Computed values

Crystal & Space group & Case & Functional & Remark & Cell volume per atom [Å³/atom] & experimental value \\
\hline
PbGeSSe & Pmc2$_1$ & -1.5% biaxial strain in the (010) plane & DFT-PBEsol & - & 23.2 & - \\
1T-tantalum diselenide & - & -3% biaxial strain in the (0001) plane & r2SCAN+rVV10 & - & 21.3 & unstrained TaSe2 (P63/mmc): volume 21.75 Å³/atom (diffraction) \\
zinc-blende SiGe & - & - & GFN1-xTB (tight binding) & - & 23.1 & - \\
TlAlTi$_2$S$_6$ & Pmm2 & - & PET-OMat-S (machine-learned potential) & doubtful: it relaxed to a cell whose proportions differ from the given one's by over 8% & 27.2 & - \\